DFT results

## Zn8SSe7 in #160, neutral Zn vacancy (V_Zn) (site 8 of 8), 48-atom host supercell, chemical potentials taken from the elemental phases
HSE results
remark: doubtful: it includes the strain energy of another functional's geometry
E_f: 4.52 eV

## CrIr3 in #194
rVV10 results
near-Fermi-level density of states (DOS, window half-width ≈ 0.4 eV): 0.855 states/eV per atom
spin polarisation of the electronic states near the Fermi level: 18.38 %
maximum local spin moment: 0.681 μB

## SrZrPI in #160, (11-20) facet, 6.1 Å thick film
GGA-PBEsol results
workfunction: 2.59 eV

## Y5Si3 in P63/mcm, Gd substituting for Y (15-fold site), 1 in 20
SevenNet-l3i5 (machine-learned potential) results
ΔE_sub: 0.07 eV

## FeGaGe in #70, (010) facet, 8.5 Å thick film
GGA-PBEsol results
near-Fermi-level density of states (DOS, window half-width ≈ 0.2 eV): 0.678 states/eV per atom
spin polarisation of the electronic states near the Fermi level: -33.05 %
maximum local spin moment: 1.560 μB

## Na4FeO3 in Cc, neutral Na vacancy (site 4 of 4), 32-atom cell
r²SCAN results
maximum local spin moment: 3.318 μB

## In2Ga3P3Sb2 in #8, neutral P-on-Sb antisite defect (P_Sb) (next to 3 Ga and 1 In), 30-atom host supercell, chemical potentials taken from the elemental phases
MACE-MPA-0 (machine-learned potential) results
E_f: -0.58 eV

## TaW2Mo8 in #12
OFR2 results
near-Fermi-level density of states (DOS, window half-width ≈ 0.4 eV): 0.543 states/eV per atom

## ScBiS3 in P21/m
BEEF-vdW results
effective mass of electrons: 0.78 mₑ

## Hf3ZrSe8 in #1
HSE results
calculated Eg: 1.40 eV

## GeSe2 in #92
vdW-DF-cx results
calculated Eg: 1.17 eV
expt.: GeSe2 (P21/c): band gap = 2.74 eV (at an unstated temperature)

## chalcopyrite CuGaTe2, Zr replacing Ga (Zr_Ga), 1 in every 8 substituted
HSE results
calculated highest occupied to lowest unoccupied eigenvalue gap: 0.807 eV
total magnetic moment per cell: 1 μB
maximum local spin moment: 0.603 μB

## SrH2S2 in P-3m1, neutral H vacancy, 45-atom cell
r²SCANh results
remark: doubtful: differences from other cells or methods may come from unequal k-meshes, smearings or other settings
maximum local spin moment: 0.779 μB

## RbKCaH4 in #107
GGA-PBEsol results
incompressibility: 20 GPa

## CsAuSe3 in #15, (110) facet, 11.0 Å thick film
HISS results
remark: doubtful: it includes the strain energy of another functional's geometry
γ_surf: 0.10 J/m2

## FeSi-type RuSi in #198
M08-SO results
calculated largest energy gap near the Fermi level: 3.314 eV
calculated highest occupied to lowest unoccupied eigenvalue gap: 3.314 eV
expt.: band gap = 0.26 eV (electrical transport)

## CdZn4Te5 in #82
PET-OMat-S (machine-learned potential) results
G_VRH: 19.34 GPa
isotropic Young's modulus in the Voigt–Reuss–Hill (VRH) scheme: 50.13 GPa
elastic stiffness constant C11: 62.08 GPa
elastic stiffness constant C12: 28.00 GPa
elastic stiffness constant C13: 33.00 GPa
elastic stiffness constant C33: 57.05 GPa

## BaSr2Ga2Si2 in #71, (010) facet, 12.1 Å thick film
GGA-PBEsol results
γ_surf: 0.93 J/m2

## Nb2WCrC2 in #99, (110) facet, 8.9 Å thick film
r²SCAN results
near-Fermi-level density of states (DOS, window half-width ≈ 0.2 eV): 0.616 states/eV per atom

## Ti8Nb2C7N in #6, mid pair
MACE-MPA-0 (machine-learned potential) results
E_int of the pair (< 0 for attraction): -0.004 eV

## D03 Fe3Ge, Bi replacing Ge (Bi_Ge), 1 in every 8 substituted
GGA-PBEsol results
total magnetic moment per cell: 41.2 μB
maximum local spin moment: 2.606 μB

## Ag2AlGaSe4 in Pc
PET-OMAD-S (machine-learned potential) results
incompressibility: 57 GPa

## beta-NiC2O4, Pt replacing Ni (Pt_Ni), 1 in every 4 substituted
r²SCAN+rVV10 results
remark: not the ground state
total magnetic moment per cell: 6 μB
maximum local spin moment: 1.702 μB

## U2SiGeO8 in I-4, N substituting for O (next to 1 Ge), 12.5% N
AK13 results
total magnetic moment per cell: 3 μB
maximum local spin moment: 1.625 μB